Calculated properties

LuRh3In2 (P-3m1, no. 164) by r²SCAN -> rigidity modulus 54.9 GPa, E-modulus 148 GPa
CeOs4B4 (P42/nmc, no. 137) by r²SCAN -> rigidity modulus 126 GPa, E-modulus 330 GPa
cesium tungstate (Cs2WO4) (Fd-3m, no. 227) by r2SCAN+rVV10 -> rigidity modulus 18 GPa, E-modulus 48 GPa
AuInSn (F-43m, no. 216) by r²SCAN -> rigidity modulus 17 GPa, E-modulus 48 GPa
NaRh6AlSi3 (P-6m2, no. 187) by r²SCAN -> rigidity modulus 69 GPa, E-modulus 184 GPa
WMo2B3 (Cmcm, no. 63) by PBE -> rigidity modulus 192 GPa, E-modulus 479 GPa
Gd2NiAu (Amm2, no. 38) by r²SCAN -> rigidity modulus 21 GPa, E-modulus 57 GPa
BaRh3In2 (P6/mmm, no. 191) by r²SCAN -> rigidity modulus 52 GPa, E-modulus 134 GPa
ZrPtSi (Pnma, no. 62) by r²SCAN -> rigidity modulus 108 GPa, E-modulus 275 GPa
CePt4B (P6/mmm, no. 191) by PBE -> rigidity modulus 67.8 GPa, E-modulus 181 GPa
MgPd (P4/mmm, no. 123) by PBE -> rigidity modulus 38 GPa, E-modulus 100 GPa
Be3SiB2 (I-42d) by r²SCAN -> rigidity modulus 195.3 GPa, E-modulus 419 GPa
Sc2W3Ir3 (P4/mmm, no. 123) by r²SCAN -> rigidity modulus 94 GPa, E-modulus 247 GPa
Au3In2Sn4 (I-4m2, no. 119) by r²SCAN -> rigidity modulus 12 GPa, E-modulus 34 GPa
NaMn2CrO6 (P63/m, no. 176) by r2SCAN+rVV10 -> rigidity modulus 39 GPa, E-modulus 101 GPa
RbGe3As3 (Cmc21) by r²SCAN -> rigidity modulus 15 GPa, E-modulus 37 GPa
PbAl2GeO6 (R-3, no. 148) by r2SCAN+rVV10 -> rigidity modulus 45 GPa, E-modulus 109 GPa
TlCoPt3O8 (R-3m, no. 166) by r2SCAN+rVV10 -> rigidity modulus 31 GPa, E-modulus 79 GPa
CuMn(HF2)2F2 (P21/c, no. 14) by r2SCAN+U -> rigidity modulus 19 GPa, E-modulus 43 GPa
KNaMg2F6 (Fm-3m, no. 225) by r²SCAN -> rigidity modulus 50.4 GPa, E-modulus 125 GPa
marcasite-type iron diphosphide (Pnnm, no. 58) by PBE -> rigidity modulus 155 GPa, E-modulus 362 GPa
AlU3O6(OH)6 (R-3, no. 148) by r2SCAN+U -> rigidity modulus 39.3 GPa, E-modulus 91 GPa
CsCl-type TlBr (Pm-3m) by r2SCAN+rVV10 -> rigidity modulus 12 GPa, E-modulus 32 GPa [experiment: shear modulus 8.8 GPa, Young's modulus 23 GPa]
ScPt2 (Fd-3m, no. 227) by r²SCAN -> rigidity modulus 85 GPa, E-modulus 222 GPa
CsCl-type NdZn by r²SCAN -> rigidity modulus 29 GPa, E-modulus 75 GPa
Zr5C4O (C2/m, no. 12) by r²SCAN -> rigidity modulus 167 GPa, E-modulus 401 GPa
B1 sodium bromide by r²SCAN -> rigidity modulus 14 GPa, E-modulus 34 GPa [experiment: shear modulus 11.6 GPa, Young's modulus 29 GPa]
Cs3GaF6 (Fm-3m, no. 225) by r2SCAN+rVV10 -> rigidity modulus 12 GPa, E-modulus 33 GPa
LuMgAl (P-62m, no. 189), nonmagnetic calculation by r²SCAN -> rigidity modulus 50 GPa, E-modulus 119 GPa
Eu2FeH6 (Fm-3m, no. 225) by r²SCAN -> rigidity modulus 36 GPa, E-modulus 90 GPa
Hf5C4S (P63/mmc, no. 194) by PBE -> rigidity modulus 145.4 GPa, E-modulus 352 GPa
CrMn (Pm-3m, no. 221) by PBE -> rigidity modulus 110 GPa, E-modulus 288 GPa